DFT results

With HISS, we obtain for a (100)-oriented surface of PdF<sub>4</sub> [Fdd2] (6.9 Å thick film) a theoretical smallest direct gap of 2.523 eV.

With PBEsol, we obtain for a (100)-oriented surface of CaIrCoSi<sub>2</sub> [I-4m2] (4.0 Å thick film) a surface energy of 1.96 J/m2.

Calculations on InGa<sub>7</sub>Sb<sub>8</sub> [Fmm2] with PBEsol yield a bulk modulus of 50 GPa.

With r2SCAN, we obtain for an indium atom occupying a thallium lattice site in Tl<sub>2</sub>Hg<sub>3</sub>Se<sub>4</sub> [C2/c] (substitution level 1/8) a theoretical widest gap near the Fermi level of 1.305 eV and a theoretical gap between filled and empty levels of 1.305 eV. Experiment gives undoped Tl2Hg3Se4 (C2/c) an optical gap of 1.57 eV (at an unstated temperature).

Calculations on TaWMo<sub>6</sub> [P4/mmm] with r2SCAN yield a density of states within about 0.4 eV of the Fermi level of 0.468 states/eV per atom.

Calculations on neutral interstitial argon in CuSO<sub>4</sub> [P-42c] (supercell of 24 atoms) with PBEsol (remark: doubtful) yield a density of states within about 0.4 eV of the Fermi level of 0.291 states/eV per atom, a spin polarisation near the Fermi level of -45.59 %, a net spin moment of the cell of 1.994 μB and a largest spin moment on one atom of 0.572 μB.

Calculations on In5Ga2P6As [Cm] with MACE-MPA-0 (machine-learned potential) yield a bulk modulus of 68 GPa.

Calculations on Al substituting for Ga in AgCd2GaSe4 [I-42m] (1 in 5) with r2SCAN yield a lattice constant a of 6.081 Å, a lattice constant c of 11.60 Å, a mean distance from the doped site to its 4 nearest neighbours of 2.399 Å and a change in volume per atom of -0.104 %.

Calculations on a neutral K vacancy (next to 2 F and 4 H) in K4H3F [I4/mmm] (32-atom cell, from the pure elements) with PBEsol yield a formation energy of 3.15 eV.

Calculations on a gallium atom occupying a cadmium lattice site in BeCd<sub>3</sub>Te<sub>4</sub> [P-43m] (substitution level 1/12) with PBEsol (remark: doubtful) yield a substitution energy of 0.94 eV.

With r2SCAN+SOC, we obtain for a neutral palladium vacancy (next to 10 Pd and 2 Pt) in Pt<sub>2</sub>Pd<sub>7</sub> [P-31m] (supercell of 27 atoms) a density of states within about 0.4 eV of the Fermi level of 1.518 states/eV per atom.

Calculations on a (100)-oriented surface of AgSbS<sub>2</sub> [Pnma] (15.4 Å thick film) with PBEsol yield a theoretical band gap of 0.81 eV. As measured, bulk AgSbS2 (phase not stated) has a band gap of 1.73 eV.

With r2SCAN, we obtain for a (111)-oriented surface of Y<sub>6</sub>Al<sub>2</sub>C [Fm-3m] (11.1 Å thick film) a surface energy of 1.07 J/m2.

With mTASK, we obtain for Na<sub>2</sub>PtS<sub>2</sub> [Immm] a hole mass (harmonic mean over directions) of 1.314 m_e.

With BEEF-vdW, we obtain for the (001) surface of NiFe [I41/amd] (12.4 Å film) (remark: doubtful: it includes the strain energy of another functional's geometry) a surface energy of 2.21 J/m2.

With r2SCAN, we obtain for the (100) surface of K2CaBr4 [C2/m] (18.3 Å film) a theoretical smallest direct gap of 4.994 eV.

Calculations on a (11-20)-oriented surface of Li<sub>2</sub>Ba<sub>2</sub>PSb [P-6m2] (9.4 Å thick film) with r2SCAN yield a surface energy of 0.66 J/m2.

Calculations on a (100)-oriented surface of SrAgTaS<sub>4</sub> [P2<sub>1</sub>/m] (11.8 Å thick film) with r2SCAN+D3(BJ)-ATM+SOC yield an ionization energy of 6.00 eV.

With HSEsol, we obtain for the (10-10) surface of FeCo3Ni8 [P-31m] (3.7 Å film) (remark: doubtful: the cells may be in different spin or electronic states, so their differences needn't come from the stated change) a net magnetic moment of 1.37 μB/atom.

Calculations on a titanium atom occupying a tantalum lattice site in Ta<sub>2</sub>Pt<sub>9</sub>Al [P4/mmm] (substitution level 1/4) with r2SCAN+D3(BJ) yield a density of states within about 0.4 eV of the Fermi level of 0.522 states/eV per atom.

With HSE06, we obtain for ScGeSb<sub>3</sub>Te<sub>7</sub> [P3m1] a theoretical widest gap near the Fermi level of 0.600 eV and a theoretical gap between filled and empty levels of 0.600 eV.

Calculations on a neutral antimony vacancy in GaBPSb [P3m1] (36-atom supercell, referenced to the pure elements) with HSE06 (remark: doubtful: it includes the strain energy of another functional's geometry) yield a formation energy of 4.57 eV.

Calculations on a neutral rhodium vacancy in Rh<sub>3</sub>Pt [P6<sub>3</sub>/mmc] (24-atom simulation cell, Pt-rich chemical potentials) with SevenNet-l3i5 (machine-learned potential) yield a formation energy of 0.75 eV.

With PBEsol, we obtain for ZrPdSi [P-62m] a theoretical band gap of 0.00 eV.

With LDA, we obtain for a zinc atom occupying a palladium lattice site in Ca<sub>4</sub>PdAg [P4/mcc] (substitution level 1/4) (remark: doubtful: it includes the strain energy of another functional's geometry) a substitution energy of 1.13 eV.

Calculations on TiBiAl<sub>2</sub>O<sub>6</sub> [R3] with r2SCAN yield a spin polarisation near the Fermi level of 99.92 % and a largest spin moment on one atom of 0.789 μB.

Calculations on the (001) surface of YNiGeSi [Cmcm] (6.0 Å film) with PBEsol yield a surface energy of 1.51 J/m2.

With SevenNet-0 (machine-learned potential), we obtain for Ir3Cu [P4/mmm] a bulk modulus of 284 GPa.

With LDA, we obtain for a neutral indium vacancy in InAl<sub>5</sub>Sb<sub>6</sub> [Pm] (supercell of 48 atoms) a theoretical widest gap near the Fermi level of 0.749 eV and a theoretical gap between filled and empty levels of 0.000 eV.

With LAK, we obtain for a lead atom occupying an indium lattice site in InGa<sub>3</sub>P<sub>3</sub>Sb [Pm] (substitution level 1/4) (remark: doubtful: it includes the strain energy of another functional's geometry) a substitution energy of 1.83 eV.

With HISS, we obtain for a neutral silicon antisite on the gallium site in V<sub>5</sub>Ga<sub>2</sub>Si [Fmmm] (supercell of 32 atoms) a density of states within about 0.4 eV of the Fermi level of 0.334 states/eV per atom.

With r2SCAN+rVV10, we obtain for RhSbS [P213] (remark: doubtful: it includes the strain energy of another functional's geometry) a formation energy of -0.73 eV/atom.